Cu2ZnPbS4(1 0 0) (space group I-4, No. 82), 8.3 Å slab | PBE | WF 4.6 eV
chalcopyrite silver gallium sulfide(1 1 0) (space group I-42d, No. 122), 6.0 Å slab | PBE0@PBE | calculated E_gap 3.8 eV [experiment: bulk AgGaS2 (I-42d): band gap = 2.7 eV (77 K, photoluminescence excitation)]